Calculated properties

We ran HSE06 with charged-cell correction on MoTe$_{2}$ with 10^19.7 niobium dopant atoms per cubic centimetre, synthesized at 800 °C with the anion share set to 1 and found that its acceptor binding energy is 0.108 eV.
When Ni$_{3}$Al$_{2}$Si (P2$_{1}$2$_{1}$2$_{1}$) is calculated with DFT (r2SCAN), the cell volume per atom is 11.6 Å3/atom.
We ran DFT (r2SCAN) on CaAcSi (P6$_{3}$/mmc) and found that its cell volume per atom is 29.6 Å3/atom.
We ran DFT (r2SCAN) on Ba5Pd4As4 (Immm) and found that its energy relative to the most stable decomposition products is 2 meV per atom and its N(E$_{F}$) is 0.24 per eV per atom.
When interstitial O in Nb$_{3}$Os (Fm-3m) is calculated with DFT (r2SCAN), the binding energy (BE) of one additional O atom is 1.59 eV, the V(host + one O atom) − V(host) is 9.0 Å3 and the change in total magnetization of the cell upon insertion of one O atom is 0.00 Bohr magnetons.
We ran BEEF-vdW on MgRhIn$_{2}$ (Fm-3m) and found that its magnetic moment is 0.00 μ_B/atom.
When SnSe, doped with 10^17.5 cm⁻³ Na, grown at 700 °C with anion share 1 is calculated with VASP (PBEsol with hybrid band edges) (remark: in holes, at the solubility limit), the log₁₀ of the upper limit on doping in cm⁻³ is 20.44.
We ran DFT (r2SCAN) on NaScGaF7 (C2) and found that its magnetic moment is 0.00 μ_B/atom.
We ran our DFT code (r²SCAN) on a 4H-SiC crystal grown in hydrogen (10^−1 bar, 2000 °C, anion share 1) with Al incorporated at 10^19 cm⁻³ and then heat-treated at 1200 °C (remark: hydrogen from H2 or its compound with the anion, whichever gives it the lower chemical potential; in holes, at the solubility limit) and found that its log₁₀ of the upper limit on doping in cm⁻³ is 20.47.
When AlN with 9% GaN, doped with 10^15.2 cm⁻³ Be, grown at 1125 °C with anion share 1 and 10^0 bar of hydrogen, annealed at 1125 °C is calculated with our DFT code (r²SCAN) (remark: hydrogen from H2 or its compound with the anion, whichever gives it the lower chemical potential), the electron chemical potential at 300 K is 0.297 eV and the acceptor binding energy is 0.278 eV.
We ran RPBE on Cu$_{6}$GaAl(010) surface (Pmm2) and found that its adsorption energy of atomic hydrogen at the GGA-RPBE level is -0.16 eV, its CH$_{3}$ adsorption energy using the revised PBE functional of Hammer, Hansen and Nørskov is 1.07 eV and its E$_{ads}$(H) − E$_{ads}$(CH$_{3}$) (RPBE) is -1.22 eV.
When C15 Laves phase BaRh$_{2}$ is calculated with DFT (r2SCAN) (remark: the magnetic order is undecided), the magnetic moment is 0.19 μ_B/atom.
When BaAlSi (P6$_{3}$/mmc) is calculated with DFT (PBE), the cell volume per atom is 27.8 Å3/atom.
We ran r²SCAN+rVV10 on Ba$_{2}$ZnP$_{2}$ (Ibam) and found that its cell volume per atom is 28.2 Å3/atom.
When RaAuBi (P-6m2) is calculated with r²SCAN+rVV10, the magnetic moment is 0.00 μ_B/atom.
When Ca2PdTl (Fm-3m) is calculated with DFT (r2SCAN), the density is 6.52 g/cc, the cohesive energy E$_{c}$ is 3.10 eV per atom and the N(E$_{F}$) is 0.552 per eV per atom.
We ran an optimally tuned hybrid (PBE-based, with a spin-orbit correction) on AgAlGeSe4 (I-4) and found that its theoretical band gap indirectness (E$_{dir}$ − E$_{g}$) from the optimally tuned hybrid is 0.00 eV.
We ran DFT (PBE) on LaIr$_{2}$Al$_{2}$ (P4/nmm) and found that its density is 10.02 g/cc, its energy relative to the most stable decomposition products is -13 meV per atom, its cohesive energy E$_{c}$ is 6.03 eV per atom and its N(E$_{F}$) is 0.45 per eV per atom.
When a 2.6 µm wurtzite AlGaN$_{2}$ layer with a doping concentration of 1×10¹⁶ cm⁻³ is calculated with DFT (PBEsol), the ΔE vs. binaries is 7.9 meV per atom.
We ran DFT (r2SCAN) on Cu$_{5}$Sn$_{2}$S$_{7}$ (C2) and found that its theoretical VBM–CBM gap is 0.00 eV. Experimentally, Cu5Sn2S7 (C2) has an optical gap of 1.45 eV (film, direct, p-type, 5.3e20 cm-3 holes, Tauc plot).
When wurtzite zinc telluride is calculated with hybrid DFT (HSE06), the theoretical VBM–CBM gap is 2.33 eV. Experimentally, ZnTe (P63mc) has a band gap of 2.3 eV (nanostructure, micro-photoluminescence of single nanowires at room temperature).
We ran our DFT code (r²SCAN) on CuInSe2, doped with 10^18 cm⁻³ Zn, grown at 650 °C with anion share 1 and copper share 1 and found that its log10 of the hole concentration in cm⁻³ is 21.17, its acceptor binding energy is 0.0386 eV, its log10 of the compensating charge concentration in cm⁻³ is 19.59 and its supersaturation expressed as a chemical potential difference is -0.702 eV.
We ran DFT (r2SCAN) on the (001) surface of Rh2Si (Pnma) and found that its electron work function is 4.65 eV.
When YRh3B2 (P6/mmm) is calculated with DFT (r2SCAN), the density is 8.86 g/cc, the energy relative to the most stable decomposition products is 3 meV per atom, the cohesive energy E$_{c}$ is 6.22 eV per atom and the N(E$_{F}$) is 0.37 per eV per atom.